| Formula | Symmetry | System | expt. | Functional | Remark | Result |
|---|---|---|---|---|---|---|
| GaAl6As7 | R3m | - | - | DFT (LDA) | - | hole mass (harmonic mean over directions) 0.235 m_e |
| Sr2SbBr | R-3m | - | - | DFT-r2SCAN | - | mean electronic relative permittivity 5.568; long-wavelength refractive index (mean over directions) 2.360 |
| IrGe2 | Pnnm | - | - | PET-OMat-S (machine-learned potential) | without LO-TO splitting | highest zone-center phonon 258 cm⁻¹ |
| RbNaZn2P2 | P-3m1 | - | - | GAM | - | lowest optical phonon at the zone centre (negative if imaginary) 27.84 cm⁻¹ |
| Cd2HgZn3S6 | P3m1 | - | - | PET-OMat-S (machine-learned potential) | - | elastic constant C44 20.51 GPa; Poisson's ratio (Hill average) 0.325; longitudinal speed of sound in a polycrystal 4.281 km/s; transverse speed of sound in a polycrystal 2.179 km/s; elastic Debye temperature 254.9 K |
| scheelite-type YVO4 | - | under uniaxial strain of +2% in the [001] direction | unstrained YVO4 (I41/a): highest zone-centre phonon 828 cm⁻¹ (Raman scattering) | DFT-r2SCAN | without LO-TO splitting | highest zone-center phonon 845 cm⁻¹ |
| W2Mo2S7Se | P3m1 | -0.75% biaxial strain in the (0001) plane | - | PBEsol+DMFT | - | largest lasting moment of a d shell in the paramagnet 0.000 μB; largest instantaneous moment of a d shell 1.733 μB |
| SrLi2 | P6/mmm | - | - | SevenNet-0 (machine-learned potential) | - | formation energy 0.04 eV per atom |